Computed values

compound	space group	system	method	result	observed
glaserite-type Rb3NaRu2O8	-	neutral interstitial sodium, 28-site supercell, all Δμ = 0 relative to the elemental phases	r2SCAN+rVV10	ΔE_f -1.16 eV	-
Ti8AgAuGa6 intermetallic	I4/mmm, tetragonal	-	SCAN+rVV10	computed band gap 0.00 eV	-
bromellite (BeO)	-	-	MACE-MPA-0 (machine-learned potential)	cell volume per atom 7.1 Å³/atom	volume = 6.90 Å³/atom (diffraction)
Rh5Sn	C2/m	(010) surface, 7.8 Å film	PBEsol	computed band gap 0.00 eV	-